Computed values

crystal	space group	method	remark	result	lab value
monoclinic SiPN3	P21, No. 4	G0W0 with the Bethe-Salpeter equation (from r2SCAN)	estimated for the indirect exciton, with the direct one at 6.16 eV	theoretical optical bandgap at the G0W0/BSE level 6.05 eV	-
LuYCl6	R3	G0W0 with the Bethe-Salpeter equation (from r2SCAN)	estimated for the indirect exciton, with the direct one at 6.48 eV	theoretical optical bandgap at the G0W0/BSE level 6.24 eV	-
monoclinic Y(BH4)Br2	C2/c, No. 15	G0W0 with the Bethe-Salpeter equation (from r2SCAN)	estimated for the indirect exciton, with the direct one at 5.29 eV	theoretical optical bandgap at the G0W0/BSE level 5.13 eV	-
Sc2O2(SO4)	I-42m	G0W0 with the Bethe-Salpeter equation (from r2SCAN)	estimated for the indirect exciton, with the direct one at 6.53 eV	theoretical optical bandgap at the G0W0/BSE level 6.10 eV	-
berlinite (AlPO4)	-	G0W0 with the Bethe-Salpeter equation (from r2SCAN)	-	theoretical optical bandgap at the G0W0/BSE level 8.59 eV; G0W0-BSE energy of the first direct exciton 8.68 eV; theoretical electron–hole binding energy counted in the optical gap E_opt 1.12 eV	AlPO4 (phase not stated): optical gap = 8.1 eV
cubic Rb2SnCl6	Fm-3m, No. 225	G0W0 with the Bethe-Salpeter equation (from r2SCAN)	-	theoretical optical bandgap at the G0W0/BSE level 4.30 eV; G0W0-BSE energy of the first direct exciton 4.30 eV; theoretical electron–hole binding energy counted in the optical gap E_opt 1.05 eV	optical gap = 4.42 eV (powder, diffuse reflectance)
hexagonal Ca(SeH)Br	P63mc, No. 186	G0W0 with the Bethe-Salpeter equation (from r2SCAN)	-	theoretical optical bandgap at the G0W0/BSE level 4.95 eV; G0W0-BSE energy of the first direct exciton 4.95 eV; theoretical electron–hole binding energy counted in the optical gap E_opt 0.83 eV	-
cubic Li3TaSe4	P-43m, No. 215	G0W0 with the Bethe-Salpeter equation (from r2SCAN)	estimated for the indirect exciton, with the direct one at 3.36 eV	theoretical optical bandgap at the G0W0/BSE level 3.04 eV	-
monoclinic Cs3AlO3	C2/m, No. 12	G0W0 with the Bethe-Salpeter equation (from r2SCAN)	estimated for the indirect exciton, with the direct one at 4.58 eV	theoretical optical bandgap at the G0W0/BSE level 4.44 eV	-
tetragonal CsScS2	I-42d, No. 122	G0W0 with the Bethe-Salpeter equation (from r2SCAN)	-	theoretical optical bandgap at the G0W0/BSE level 4.06 eV; G0W0-BSE energy of the first direct exciton 4.06 eV; theoretical electron–hole binding energy counted in the optical gap E_opt 0.84 eV	-
triclinic (H3O)K3(HSO4)4	P1, No. 1	G0W0 with the Bethe-Salpeter equation (from r2SCAN)	-	theoretical optical bandgap at the G0W0/BSE level 8.37 eV; G0W0-BSE energy of the first direct exciton 8.38 eV; theoretical electron–hole binding energy counted in the optical gap E_opt 1.36 eV	-
anti-K2NiF4-type Sr4P2O	-	G0W0 with the Wannier-Mott model (from r2SCAN)	with the Wannier-Mott model standing in for that equation	theoretical optical bandgap at the G0W0/BSE level 2.36 eV	-
monoclinic Li2BeH4	P21/c, No. 14	G0W0 with the Bethe-Salpeter equation (from r2SCAN)	-	theoretical optical bandgap at the G0W0/BSE level 6.61 eV; G0W0-BSE energy of the first direct exciton 6.61 eV; theoretical electron–hole binding energy counted in the optical gap E_opt 0.66 eV	-
triclinic Na6P4O10·4H2O	P-1, No. 2	G0W0 with the Bethe-Salpeter equation (from r2SCAN)	-	theoretical optical bandgap at the G0W0/BSE level 4.48 eV; G0W0-BSE energy of the first direct exciton 4.48 eV; theoretical electron–hole binding energy counted in the optical gap E_opt 2.15 eV	-
orthorhombic ZrNBr	Pmmn, No. 59	G0W0 with the Bethe-Salpeter equation (from r2SCAN)	-	theoretical optical bandgap at the G0W0/BSE level 2.82 eV; G0W0-BSE energy of the first direct exciton 2.82 eV; theoretical electron–hole binding energy counted in the optical gap E_opt 0.32 eV	-
orthorhombic NaIn4Br5	Amm2, No. 38	G0W0 with the Wannier-Mott model (from r2SCAN)	with the binding by the Wannier-Mott model	theoretical optical bandgap at the G0W0/BSE level 2.57 eV	-